r2SCAN+rVV10 gives Mg2TeSe (#115) a mean atomic volume of 29.5 Å^3/atom.

MACE-MPA-0 (machine-learned potential) predicts that a (0 0 1)-oriented magnesium tantalate surface (#136) (slab thickness = 9.2 Å) has a surface energy γ of 1.67 J m-2.

PBEsol predicts that a (11-20)-oriented barium disilicide surface (#191) (slab thickness = 8.2 Å) has a surface energy γ of 0.53 J m-2.

r²SCAN predicts that a (11-20)-oriented In4NAs3 surface (#160) (slab thickness = 8.1 Å) (remark: doubtful: it includes the strain energy of another functional's geometry) has a surface energy γ of 0.34 J m-2.

r²SCAN predicts that WTi7N8 (P-3m1) has a density of states N(E) averaged over approximately EF ± 0.4 eV of 0.514 states/eV per atom.

PBEsol predicts that zirconium titanate (#11) has a calculated minimum vertical band gap of 3.346 eV. In the lab, ZrTiO4 (alloy, Pbcn) shows a band gap of 3.65 eV (diffuse reflectance at room temperature).

HSE06 predicts that the (11-20) surface of CdBe4S3Se2 (R3m) (7.2 Å film) has a calculated minimum vertical band gap of 3.680 eV.

PBE gives a (10-10)-oriented tungsten mononitride surface (#186) (slab thickness = 10.1 Å) a workfunction of 4.83 eV. In the lab, WN (phase not stated) shows a work function of 5 eV.